Computed values

GeSi4C5 (R3m) was studied in GFN1-xTB (tight binding), where its mean electron mass equals 0.55 m_e.
Within r2SCAN meta-GGA, ordered In<sub>0.5</sub>Ga<sub>0.5</sub>Te (I4/mcm) (biaxial ε<sub>∥</sub> = +3.6%, (001) plane) (remark: without LO-TO splitting) is found to have a top optical phonon of 222 cm-1.
Experiment gives GaTe0.5Se0.5 (alloy, monoclinic, C2/m) a band gap of 1.8 eV (nanostructure, photoluminescence). Within GW (G₀W₀@PBE), ordered GaTe<sub>0.5</sub>Se<sub>0.5</sub> (P3m1) is found to have a calculated band gap of 1.21 eV.
ordered In<sub>0.25</sub>Ga<sub>0.75</sub>Te<sub>0.25</sub>Se<sub>0.75</sub> (P3m1) (+1.2% shear deformation between [1-100] and [11-20]) was studied in MACE-MPA-0+D3(BJ) (machine-learned potential) (remark: without LO-TO splitting), where its top optical phonon equals 271 cm-1.
2H-WS2 (P63/mmc) (-0.75% uniaxial strain along [11-20]) was studied in rVV10, where its lowest optical phonon at the zone centre (negative if imaginary) equals 25.41 cm⁻¹.
Within GW (G₀W₀@LDA), Sc<sub>2</sub>InN<sub>3</sub> (P-3m1) is found to have a calculated smallest direct gap of 3.340 eV.
Within DFT (PBE), Ge<sub>2</sub>Sb<sub>2</sub>S<sub>2</sub>Te<sub>3</sub> (Cm) (pressure: 6 GPa) (remark: doubtful: the gap is so narrow that the bands may be crossed or inverted) is found to have a calculated smallest direct gap of 0.248 eV.
In the lab, Se (P3121) shows a highest zone-centre phonon of 237 cm⁻¹ (trigonal selenium, single crystal, A1, Raman). elemental selenium (Se) (P3<sub>1</sub>21) was studied in DFT-LDA (remark: without LO-TO splitting), where its top optical phonon equals 198 cm-1.
Within SevenNet-0+D3(BJ) (machine-learned potential), ordered InTe<sub>0.25</sub>Se<sub>0.25</sub>S<sub>0.5</sub> (R3m) is found to have an energy of formation of -0.47 eV/atom.
TiSnS<sub>3</sub>Se (P3m1) was studied in optB86b-vdW (remark: doubtful: it includes the strain energy of another functional's geometry), where its energy of formation equals -0.91 eV/atom.
Within DFT (PBEsol), ordered Mg<sub>0.125</sub>Cd<sub>0.125</sub>Zn<sub>0.75</sub>O (Cm) (biaxial ε<sub>∥</sub> = +0.5%, (001) plane) is found to have a longest distance from Cd to its first shell of neighbours of 2.170 Å and a strain normal to the (001) plane of -0.584 %.
Within DFT (PBE), Co<sub>4</sub>HfTaSi<sub>4</sub> (Cmmm) (lattice parameters set to Co<sub>4</sub>HfZrSi<sub>4</sub> values) is found to have a density of states within about 0.2 eV of the Fermi level of 0.563 states/eV per atom.
CuBiC<sub>2</sub>O<sub>6</sub> (R-3) was studied in PBE+U+D3, where its calculated band gap equals 1.67 eV.
Within rev-vdW-DF2, Ge<sub>2</sub>SbAsTe<sub>5</sub> (P3m1) (biaxial ε<sub>∥</sub> = -0.8%, (0001) plane) is found to have a strain normal to the (0001) plane of 0.793 %.
Within DFT (PBEsol), Cu<sub>2</sub>ScAlO<sub>4</sub> (P-3m1) (lattice parameters set to Cu<sub>2</sub>GaAlO<sub>4</sub> values) is found to have a mean distance to the nearest neighbour of 1.851 Å and a mean distance from the Sc site to its 6 nearest neighbours of 2.024 Å.
CoCu (P3m1) (biaxial ε<sub>∥</sub> = +0.5%, (0001) plane) was studied in AM05, where its net moment equals 0.80 μB/atom.
SrMnSi (P4/nmm) was studied in DFT-LDA (remark: doubtful: it includes the strain energy of another functional's geometry), where its energy of formation equals -0.27 eV/atom.
When TaFe2 (P63/mmc) is measured, the formation enthalpy is -57.8 kJ/mol. Within SCAN, TaFe<sub>2</sub> (P6<sub>3</sub>/mmc) (remark: doubtful: it includes the strain energy of another functional's geometry) is found to have an energy of formation of -0.11 eV/atom.
SrPbF<sub>4</sub> (R-3m) (biaxial ε<sub>∥</sub> = -1%, (0001) plane) was studied in HSE06@PBE, where its calculated smallest direct gap equals 6.325 eV.
Within Tersoff (force field), GeSi<sub>2</sub> (Imma) (pressure: 4.5 GPa) (remark: without LO-TO splitting) is found to have a top optical phonon of 565 cm-1.
Within GLLB-SC, AlB<sub>3</sub>N<sub>4</sub> (Imm2) (pressure: 1.5 GPa) is found to have a mean electron mass of 0.77 m_e.
Within DFT (PBE), WCrN (P4/nmm) (uniaxial strain ∥ [110]: +2%) is found to have a lattice constant a of 2.996 Å, a lattice constant c of 7.290 Å, a density of 12.68 g/cm³, a mean distance to the nearest neighbour of 2.055 Å, a shortest distance from Cr to its first shell of neighbours of 2.018 Å and a longest distance from Cr to its first shell of neighbours of 2.018 Å.
IrSn2 (Fm-3m) was studied in DFT (PBEsol), where its elastic constant C44 equals 33.87 GPa, its Poisson's ratio (Hill average) equals 0.370, its longitudinal speed of sound in a polycrystal equals 3.985 km/s, its transverse speed of sound in a polycrystal equals 1.808 km/s and its elastic Debye temperature equals 218.9 K.
ordered Cs<sub>0.5</sub>Li<sub>0.5</sub>Cl<sub>0.5</sub>I<sub>0.5</sub> (R3m) was studied in DFT (PBE), where its volume equals 35.4 Å³/atom.